Computed values

Task: estimate the GGA-PBE result for NiAuCuAl (space group F-43m).
Answer: formation energy per atom -0.23 eV/atom

Q: What does r²SCAN give for RhCu (space group P-6m2) (remark: doubtful: it includes the strain energy of another functional's geometry)?
A: The formation energy per atom is 0.09 eV/atom.

Task: estimate the GGA-PBE result for tetragonal Ni₁₀HoSi₂ (space group No. 129).
Answer: formation energy per atom -0.44 eV/atom

Q: What does GGA-PBE give for orthorhombic WMnC₂ (space group No. 38) (remark: doubtful: it includes the strain energy of another functional's geometry)?
A: The formation energy per atom is 0.62 eV/atom.

Q: What does r²SCAN give for rhombohedral TiSeTe (space group No. 160) (remark: doubtful: it includes the strain energy of another functional's geometry)?
A: The formation energy per atom is -0.93 eV/atom.

Q: What does GGA-PBE give for tetragonal NiCo₈B₂Si₄ (space group No. 121)?
A: The formation energy per atom is -0.45 eV/atom.

Task: estimate the LAK result for monoclinic Ti₂Zr₃Hf₃O₁₆ (space group No. 5) (remark: doubtful: it includes the strain energy of another functional's geometry).
Answer: formation energy per atom -3.73 eV/atom

Q: What does MACE-MPA-0 (machine-learned potential) give for CsRbI2 (space group P-3m1)?
A: The formation energy per atom is -1.64 eV/atom.

Task: estimate the GGA-PBEsol result for hexagonal ZnS (space group No. 186) (initial symmetry P63mc, configuration 1).
Answer: formation energy per atom -0.81 eV/atom
As measured, ZnS (sphalerite, F-43m) has a formation enthalpy of -201 kJ/mol (298 K).

Q: What does vdW-DF-C09 give for rhombohedral SrBaF₂Br₂ (space group No. 166)?
A: The formation energy per atom is -3.27 eV/atom.

Task: estimate the GGA-PBE result for Au3Cu3Sn2 (space group Pm).
Answer: formation energy per atom -0.03 eV/atom

Task: estimate the r2SCAN+rVV10 result for tetragonal WVO₅ (space group No. 107) (remark: doubtful: it includes the strain energy of another functional's geometry).
Answer: formation energy per atom -2.25 eV/atom

Q: What does GGA-PBEsol give for trigonal MoNbN₂ (space group No. 164)?
A: The formation energy per atom is -0.84 eV/atom.

Q: What does PET-OMAD-S (machine-learned potential) give for an atomically thin sheet of ZrSe₂?
A: The formation energy per atom is -1.33 eV/atom.

Task: estimate the SevenNet-l3i5 (machine-learned potential) result for Au2O3 (space group Fdd2).
Answer: formation energy per atom -0.03 eV/atom
When it is measured, the formation enthalpy is -13 kJ/mol (powder, differential scanning calorimetry of thermal decomposition).

Q: What does GGA-PBEsol give for cubic CeOS (space group No. 216)?
A: The formation energy per atom is -2.20 eV/atom.

Q: What does GGA-PBEsol give for orthorhombic In₂AsSb (space group No. 25)?
A: The formation energy per atom is 0.02 eV/atom.

Task: estimate the PET-OMAD-S (machine-learned potential) result for orthorhombic W₃HfSi₄ (space group No. 25).
Answer: formation energy per atom -0.20 eV/atom

Q: What does r²SCAN give for SnGeO4 (space group I41md) (remark: doubtful: it includes the strain energy of another functional's geometry)?
A: The formation energy per atom is -1.82 eV/atom.

Q: What does MACE-MPA-0 (machine-learned potential) give for BaMgB8 (space group Pmn21)?
A: The formation energy per atom is 0.02 eV/atom.

Q: What does MACE-MPA-0 (machine-learned potential) give for orthorhombic NbMg₂O₄ (space group No. 74)?
A: The formation energy per atom is -2.71 eV/atom.

Task: estimate the PBE+D3(BJ) result for hexagonal HgO (space group P3121).
Answer: formation energy per atom -0.34 eV/atom
In the lab, it shows a formation enthalpy of -21.4 kcal/mol (hexagonal, 298 K).

Task: estimate the GGA-PBEsol result for SnSi5 (space group I-4m2).
Answer: formation energy per atom 0.09 eV/atom

Task: estimate the rVV10 result for HfZr2TiSi4 (space group Pm) (remark: doubtful: it includes the strain energy of another functional's geometry).
Answer: formation energy per atom -0.73 eV/atom